KPb2 (P63/mmc): theory against experiment

Volume. Calculations give 36.68 Å³/atom with GGA-PBE and 35.25 Å³/atom with r²SCAN. Measurements give 34.44 Å³/atom (diffraction).